Computed values

## Pr3Si6N11 [P4bm, no. 100]
r2SCAN+rVV10 results
average volume per atom: 12 Å3/atom
experimental value: volume 12.35 Å³/atom (diffraction)

## Dy3Hg5Tl [P63/mcm]
r2SCAN results
average volume per atom: 24 Å3/atom

## CuZn2GaTe4 [I-42m, no. 121]
HSE06+D3 results
average volume per atom: 27 Å3/atom

## neodymium orthoantimonate (NdSbO4) [P21/c, no. 14]
r2SCAN results
average volume per atom: 13 Å3/atom

## Ba17Ca9PdO27 [Cm]
PBE0 results
average volume per atom: 18 Å3/atom

## Ba2V3O9 [P21]
r2SCAN+U+rVV10 results
average volume per atom: 15 Å3/atom
experimental value: volume 14.70 Å³/atom (diffraction)

## ordered BaHf0.25Ti0.75O3 [I4mm, no. 107]
r2SCAN+rVV10 results
average volume per atom: 13 Å3/atom

## CaFe4O6 [Cmcm, no. 63]
r2SCAN results
average volume per atom: 10 Å3/atom
experimental value: volume 10.61 Å³/atom (diffraction)

## YAlO3 [Pnma]
r2SCAN results
average volume per atom: 10 Å3/atom
experimental value: YAlO3 (P63/mmc): volume 12.34 Å³/atom (diffraction)

## Ti6AlSi [P-6m2, no. 187]
r2SCAN results
average volume per atom: 16 Å3/atom

## Y2AuZn16 [R3m]
r2SCAN results
average volume per atom: 16 Å3/atom

## CaPtGa2 [Cmcm, no. 63]
r2SCAN results
average volume per atom: 19 Å3/atom

## BaGd2PtO5 [P4/mbm, no. 127]
r2SCAN results
average volume per atom: 14 Å3/atom
experimental value: volume 14.40 Å³/atom (diffraction)

## Pt7Sn8ReS8 [P1, no. 1]
r2SCANh results
average volume per atom: 19 Å3/atom

## BaAu2In2 [Pnma, no. 62]
r2SCAN results
average volume per atom: 26 Å3/atom
experimental value: volume 25.51 Å³/atom (293 K, diffraction)

## Nd3NSe3 [Pnma]
r2SCAN+D4 results
average volume per atom: 25 Å3/atom